{"formula": "Sn₆SiO₈", "sg": "F-43m", "xc": "DFT (r2SCAN)", "magnetic moment per atom [Bohr magnetons per atom]": 0.0}
{"formula": "Fe₁₂Sb₂O₂₁", "sg": "P2/c", "xc": "r2SCAN+U", "formation energy from the elements [eV atom⁻¹]": -1.6}
{"formula": "InGa₂O₃N", "sg": "R3m", "xc": "an optimally tuned hybrid (PBE-based)", "optimally tuned short-range exact-exchange fraction [%]": 21.9, "spread of the Wannier function used for tuning [Å²]": 1.75}
{"formula": "skutterudite Rh₂Ge₃Se₃", "case": "(31-42) face", "xc": "DFT (r2SCAN)", "specific surface energy [J m-2]": 1.1}
{"formula": "Y₂RuIr", "sg": "Fm-3m", "xc": "DFT (r2SCAN)", "G-modulus [GPa]": 59, "elastic modulus [GPa]": 154}
{"formula": "beryllium bicarbonate (Be(HCO₃)₂)", "sg": "C2/c", "xc": "DFT (r2SCAN)", "magnetic moment per atom [Bohr magnetons per atom]": 0.0}
{"formula": "Ca₃Al₄O₉", "sg": "Cmm2", "xc": "hybrid DFT (HSE06)", "atomic volume [A^3/atom]": 13}
{"formula": "Rb₂CuSbSe₄", "sg": "I-4", "xc": "hybrid DFT (HSE06)", "magnetic moment per atom [Bohr magnetons per atom]": 0.0}
{"formula": "Ca₂Pd₃O₅", "sg": "P4₂/nmc", "xc": "DFT (r2SCAN)", "formation energy from the elements [eV atom⁻¹]": -1.6}
{"formula": "In4TeSe5", "sg": "P1", "xc": "DFT (r2SCAN)", "crystal density [g/cm^3]": 5.75, "formation energy ΔE_cp relative to the most competing phases [meV/atom]": 46, "E_coh [eV atom⁻¹]": 3.06}
{"formula": "Ni6V2O9", "sg": "R-3", "xc": "hybrid DFT (HSE06)", "calculated smallest valence-to-conduction band separation at the same k-point [eV]": 2.87, "crystal density [g/cm^3]": 6.09, "formation energy ΔE_cp relative to the most competing phases [meV/atom]": 45}
{"formula": "SbB₄As₃O₁₆", "sg": "R3", "xc": "an optimally tuned hybrid (PBE-based, with a spin-orbit correction)", "calculated E_g,dir − E_g,fund (OT hybrid functional) [eV]": 0.00}
{"formula": "YRhZrRuTe₂", "sg": "R3m", "xc": "DFT (PBEsol)", "atomic volume [A^3/atom]": 21}
{"formula": "KLiSi10O21", "sg": "P2/c", "xc": "DFT (r2SCAN)", "atomic volume [A^3/atom]": 13}
{"formula": "delafossite-type copper tantalum nitride", "xc": "hybrid DFT (HSE06)", "calculated smallest valence-to-conduction band separation at the same k-point [eV]": 1.75, "calculated band gap in the presence of spin-orbit coupling [eV]": 1.45, "experiment": "optical gap 1.5 eV (powder, diffuse reflectance)"}
{"formula": "CaCuSb", "sg": "P4/nmm", "xc": "r2SCAN+rVV10", "atomic volume [A^3/atom]": 23, "experiment": "CaCuSb (P63/mmc): volume 23.29 Å³/atom (diffraction)"}